Simulation summary

Crystal	Space group	System	measured	Functional	Remark	Result
ScAlN2	R-3m	(11-20) surface, 7.6 Å film	-	SCAN	-	electron affinity 3.10 eV
Th2CeO6	Immm	(0 0 1) slab, thickness t = 17.5 Å	-	DFT-PBEsol	-	surface energy 1.32 J/m2
Sb2POCl	P4/nmm	(1 0 0) slab, thickness t = 7.8 Å	-	DFT-PBE	-	ionization energy 4.73 eV
ReO3	P6322	vanadium-for-Re substitution, +1.5% biaxial strain in the (0001) plane, 1/6 doping	-	DFT-r2SCAN	-	density of states within about 0.4 eV of the Fermi level 0.263 states/eV per atom
Mn2Al5	P4/mbm	(1 0 0) slab, thickness t = 8.8 Å	-	DFT-PBE	-	surface energy 1.57 J/m2
In2GaAsSb2	P3m1	Pb substituting for In (next to 4 Sb), 25% Pb	-	DFT-PBEsol	-	lattice constant a 4.421 Å; lattice constant c 22.27 Å; mean distance from the doped site to its 4 nearest neighbours 2.953 Å; change in volume per atom 3.099 %
ordered Ge0.5Si2Sn0.5C2	R3m	-	-	DFT-PBEsol	-	energy of formation 0.26 eV/atom
CuAlHfTiO6	R3	-	-	DFT-PBE	-	bulk modulus 170 GPa
Sn2SiGe3	P3m1	V_Si^{0} (next to 4 Sn), vs. pure elements, 36 atoms/cell	-	MACE-MPA-0 (machine-learned potential)	-	defect formation energy 0.96 eV
ordered GaTe0.5Se0.5	R3m	nanosheet, 2L	GaTe0.5Se0.5 (alloy, monoclinic, C2/m): band gap 1.8 eV (nanostructure, photoluminescence)	HSE06@PBE	-	theoretical smallest direct gap 1.579 eV
LaYTa2O8	C2	-	-	HSE06@PBE	-	theoretical band gap 5.86 eV
K2MnV2O7	P-421m	Zr_V, 1 out of 4	-	DFT (LDA)	doubtful: it includes the strain energy of another functional's geometry	substitution energy -0.69 eV
β-InSe	P63/mmc	sheet, 2 layers	-	r2SCAN+D3(BJ)	-	mean distance to the nearest neighbour 2.643 Å; height between the outermost atoms 13.81 Å; mean spacing of the layers 8.488 Å
Ru3Rh	Pm-3m	-	-	DFT-PBEsol	-	bulk modulus 334 GPa
Zr2CN	Pmmm	neutral C vacancy, under +3% of biaxial strain in the (100) plane ({110} on the underlying cubic axes), 32-atom cell, from the pure elements	-	DFT-PBE	doubtful: it includes the strain energy of another functional's geometry	defect formation energy 1.14 eV
NaCl-type AlAs	-	-	AlAs (zincblende, F-43m): density 3.76 g/cm³ (calculated from lattice parameter)	DFT-PBE	-	lattice constant a 5.309 Å; density 4.522 g/cm³; mean distance to the nearest neighbour 2.655 Å; mean distance from Al to its 6 nearest neighbours 2.655 Å
ZnSnO3	C2/m	(0 0 1) slab, thickness t = 22.9 Å	-	DFT-r2SCAN	doubtful: it includes the strain energy of another functional's geometry	surface energy 1.02 J/m2
K2MgH2F2	I4/mmm	(0 0 1) slab, thickness t = 19.9 Å	-	DFT-PBEsol	-	ionization energy 4.26 eV
CuBiOTe	P4/nmm	-	a = 4.035, c = 9.516 Å (polycrystal, X-ray diffraction)	DFT-r2SCAN	-	lattice constant a 4.030 Å; lattice constant c 9.641 Å
ordered Sn0.5Ge0.5O2	P21/c	-	-	PET-MAD-S 1.6 (machine-learned potential)	-	volume 10.6 Å³/atom
rhombohedral MoS2	-	-	MoS2 (hexagonal, P63/mmc): formation enthalpy -275.7 kJ/mol (298 K)	r2SCAN+D3(BJ)	-	energy of formation -1.06 eV/atom
WSTe	P63mc	nanosheet, 3L	-	PBE+D3(BJ)	-	cleavage energy 0.87 J/m2
ordered PbS0.5Se0.5	P4/mmm	(1 1 0) slab, thickness t = 6.0 Å	-	DFT-PBEsol	-	surface energy 0.18 J/m2
AlSb	I-4m2	(1 0 0) slab, thickness t = 16.3 Å	-	DFT-PBEsol	-	density of states within about 0.2 eV of the Fermi level 0.390 states/eV per atom